Computed values

| Formula | Space group | experiment | Functional | Remark | E_f [eV/atom] |
|---|---|---|---|---|---|
| tetragonal PdCu2Al3 | P4/mmm | - | WC | - | -0.41 |
| HfZrTa2Si2 | Fmm2 | - | vdW-DF-cx | doubtful: it includes the strain energy of another functional's geometry | -0.69 |
| rhombohedral KReCl6 | R-3 | - | PBEsol | - | -1.02 |
| tetragonal LuIn2Al | P4/mmm | - | SCAN | doubtful: it includes the strain energy of another functional's geometry | -0.43 |
| trigonal HfNb3C2N2 | P3m1 | - | MACE-MPA-0 (machine-learned potential) | - | -0.72 |
| rhombohedral Nb3V3Ir2 | R32 | - | r²SCAN | - | -0.48 |
| orthorhombic CaTe3 | Aea2 | - | MACE-MPA-0 (machine-learned potential) | - | -0.69 |
| tetragonal MoAg8 | I4/mmm | - | SevenNet-l3i5 (machine-learned potential) | - | 0.25 |
| Lu2BrClI4 | Pm | - | HSE06+D3(BJ) | - | -2.01 |
| orthorhombic Al5Bi2AsSe3 | Pmm2 | - | SevenNet-l3i5 (machine-learned potential) | - | -0.37 |
| tetragonal Ta2Ru | I4/mmm | - | MS2 | doubtful: it includes the strain energy of another functional's geometry | -0.29 |
| monoclinic Zr3Ti3C4 | C2 | - | PBEsol | - | -0.65 |
| tetragonal Y4CS3 | I4/mmm | - | PET-OMAD-S (machine-learned potential) | - | -1.76 |
| monoclinic Sc4InGaN6 | C2/m | - | r²SCAN | - | -1.43 |
| monoclinic Na2S5 | C2/m | Na2S5 (Pnma): formation enthalpy = -410 kJ/mol (powder, 298.15 K, experimental value quoted from the National Bureau of Standards tables) | r²SCAN | - | -0.53 |
| orthorhombic ScV2N2 | Immm | - | HSE06 | doubtful: it includes the strain energy of another functional's geometry | -1.34 |